Computed values

Crystal; Symmetry; Functional; Remark; Formation energy [eV atom⁻¹]; measured
Na5O4PTe; P4/nmm; MACE-MPA-0+D3(BJ) (machine-learned potential); -; -1.97; -
iron trigallide (FeGa3); P4_2/mnm; r²SCAN; doubtful: it includes the strain energy of another functional's geometry; -0.11; formation enthalpy = -99.2 kJ/mol, or -0.257 eV/atom (powder, 298 K, direct synthesis calorimetry)
Cd4FeOSe2Te2; C2; PBEsol; -; -0.40; -
half-Heusler RuSbV; -; LDA; doubtful: it includes the strain energy of another functional's geometry; -0.19; -